AuSbTe (C2/c), S substituting for Te, 1 in 12 | BEEF-vdW | calculated largest eigenvalue gap in the neighborhood of the Fermi level 0.423 eV | calculated electronic gap between occupied and empty levels 0.423 eV
Ge1 O8 Ti1 Zr2 (#21), neutral Va_Zr, 48-atom cell | DFT (PBEsol) | calculated largest eigenvalue gap in the neighborhood of the Fermi level 2.353 eV | calculated electronic gap between occupied and empty levels 0.000 eV
Ca3 Mg1 O4 (#123) | HSE06 hybrid DFT | calculated largest eigenvalue gap in the neighborhood of the Fermi level 5.483 eV | calculated electronic gap between occupied and empty levels 5.483 eV
Ag2 As1 Na1 O4 (#121) | DD-r2SCANH | calculated largest eigenvalue gap in the neighborhood of the Fermi level 3.341 eV | calculated electronic gap between occupied and empty levels 3.341 eV
As1 Br2 Ca4 P1 (#10) | GW (G0W0@r2SCAN) | calculated largest eigenvalue gap in the neighborhood of the Fermi level 2.685 eV | calculated electronic gap between occupied and empty levels 2.685 eV
F6 K2 Pd1 (#164), neutral Pd_i, 27-atom cell | GW (G0W0@r2SCAN) (remark: doubtful) | calculated largest eigenvalue gap in the neighborhood of the Fermi level 2.781 eV
Cd3 Se2 Te1 (#157), Sb_Cd (next to 4 Se), 1 in 18 | mBJ (remark: doubtful) | calculated largest eigenvalue gap in the neighborhood of the Fermi level 0.910 eV
Mn2VPO7 (Cm), Zn substituting for Mn, 1 in 8 | optPBE-vdW | calculated largest eigenvalue gap in the neighborhood of the Fermi level 0.708 eV | calculated electronic gap between occupied and empty levels 0.708 eV
Al5 Ga1 P6 (#146), neutral Va_P (site 2 of 4), 48-atom cell | HSE06 hybrid DFT | calculated largest eigenvalue gap in the neighborhood of the Fermi level 1.472 eV | calculated electronic gap between occupied and empty levels 0.559 eV | total spin moment per cell 1 μB | highest spin moment of any atom 0.184 μB
Cd3HgSe3Te (P3m1), Sb substituting for Cd (site 1 of 3), 8.33% Sb | HSE06 hybrid DFT | calculated largest eigenvalue gap in the neighborhood of the Fermi level 0.611 eV | calculated electronic gap between occupied and empty levels 0.000 eV
AlNbO4 (P2) | HSE06 hybrid DFT | calculated largest eigenvalue gap in the neighborhood of the Fermi level 4.775 eV | calculated electronic gap between occupied and empty levels 4.775 eV
1T-PtS2 (P-3m1) | HSE06 hybrid DFT | calculated largest eigenvalue gap in the neighborhood of the Fermi level 1.365 eV | calculated electronic gap between occupied and empty levels 1.365 eV [observed: band gap = 0.95 eV (layer-type structure)]
O5 Se2 Tl2 (#1), neutral Va_O (site 2 of 5), 27-atom cell | DFT-LDA | calculated largest eigenvalue gap in the neighborhood of the Fermi level 2.245 eV | calculated electronic gap between occupied and empty levels 2.245 eV
ordered Al0.75Ga0.25N (#156) | DFT (PBEsol) | calculated largest eigenvalue gap in the neighborhood of the Fermi level 3.299 eV | calculated electronic gap between occupied and empty levels 3.299 eV [observed: Al0.75Ga0.25N (alloy, P63mc): band gap = 5.2 eV (film, doped, 295 K, photoluminescence)]
Ba1 Cu2 Ge1 S3 Se1 (#1) | HSE06 hybrid DFT | calculated largest eigenvalue gap in the neighborhood of the Fermi level 1.871 eV | calculated electronic gap between occupied and empty levels 1.871 eV
Br4 Cl2 Ni1 Rb2 (#139) | HSE06 hybrid DFT | calculated largest eigenvalue gap in the neighborhood of the Fermi level 0.798 eV | calculated electronic gap between occupied and empty levels 0.798 eV
In4Ga2Te3Se3 (P3m1), neutral Se vacancy (site 3 of 3), 36-atom cell | HSE06+D3(BJ) | calculated largest eigenvalue gap in the neighborhood of the Fermi level 0.688 eV | calculated electronic gap between occupied and empty levels 0.688 eV
Ag2PbGeS4 (Ama2), Br substituting for S (site 3 of 3), 12.5% Br | HSE06 hybrid DFT | calculated largest eigenvalue gap in the neighborhood of the Fermi level 1.191 eV | calculated electronic gap between occupied and empty levels 1.191 eV | total spin moment per cell 1 μB | highest spin moment of any atom 0.223 μB [observed: undoped Ag2PbGeS4 (orthorhombic, Ama2): band gap = 1.68 eV]
Bi4 Ge1 Te7 (#164) | HSE06 hybrid DFT | calculated largest eigenvalue gap in the neighborhood of the Fermi level 0.962 eV | calculated electronic gap between occupied and empty levels 0.962 eV [observed: band gap = 0.22 eV (0 K)]
Cu2 In1 O4 Sc1 (#12), Ag_Cu (site 2 of 3), 1 in 8 | r2SCAN+rVV10 | calculated largest eigenvalue gap in the neighborhood of the Fermi level 1.448 eV | calculated electronic gap between occupied and empty levels 1.448 eV
β-SeO2 | DD-r2SCANH | calculated largest eigenvalue gap in the neighborhood of the Fermi level 6.243 eV | calculated electronic gap between occupied and empty levels 6.243 eV
ordered In0.25Al0.75As (#115), Ge_As (site 1 of 5), 6.25% Ge | HSE06 hybrid DFT | calculated largest eigenvalue gap in the neighborhood of the Fermi level 1.374 eV | calculated electronic gap between occupied and empty levels 0.000 eV
Mg1 N4 W1 Zn2 (#121), Ga_Mg, 1 in 5 | r2SCAN+rVV10 | calculated largest eigenvalue gap in the neighborhood of the Fermi level 2.740 eV | calculated electronic gap between occupied and empty levels 0.000 eV
KBS₂ (R3̄c, rhombohedral), Rb on the K site, 1 in 6 | HSE06 hybrid DFT | calculated largest eigenvalue gap in the neighborhood of the Fermi level 3.857 eV | calculated electronic gap between occupied and empty levels 3.857 eV
alpha-Na2UO4, Mg_Na, 1 in 8 | HSE06 hybrid DFT | calculated largest eigenvalue gap in the neighborhood of the Fermi level 2.307 eV | calculated electronic gap between occupied and empty levels 0.088 eV | total spin moment per cell 1 μB | highest spin moment of any atom 0.395 μB
Cl6 Rb1 Sc1 Tl2 (#146), Zn_Tl (site 1 of 2), 25% Zn | DD-r2SCANH (remark: doubtful) | calculated largest eigenvalue gap in the neighborhood of the Fermi level 2.422 eV
Mn2 O6 Sn1 Zn1 (#146), N_O (3-fold site), 1 in 24 | r2SCAN+rVV10 | calculated largest eigenvalue gap in the neighborhood of the Fermi level 0.300 eV | calculated electronic gap between occupied and empty levels 0.000 eV
Cu1 F5 Hg1 (#2), Al_Hg, 1 in 4 | HSE06 hybrid DFT (remark: doubtful) | calculated largest eigenvalue gap in the neighborhood of the Fermi level 2.154 eV
Ag2Ga2Se3Po (C2) | HSE06 hybrid DFT | calculated largest eigenvalue gap in the neighborhood of the Fermi level 0.959 eV | calculated electronic gap between occupied and empty levels 0.959 eV
chalcopyrite CdSnP2, Mg_Cd, 1 in 8 | r2SCAN+rVV10 | calculated largest eigenvalue gap in the neighborhood of the Fermi level 0.935 eV | calculated electronic gap between occupied and empty levels 0.935 eV [observed: undoped CdSnP2 (chalcopyrite, I-42d): band gap = 1.17 eV (direct, lowest interband transition A)]
Ge1 Sb4 Se7 (#164), S_Se (site 1 of 4), 1 in 21 | HSEsol | calculated largest eigenvalue gap in the neighborhood of the Fermi level 0.346 eV | calculated electronic gap between occupied and empty levels 0.346 eV
α-Li2O | DFT-LDA | calculated largest eigenvalue gap in the neighborhood of the Fermi level 4.855 eV | calculated electronic gap between occupied and empty levels 4.855 eV [observed: band gap = 8.0 eV]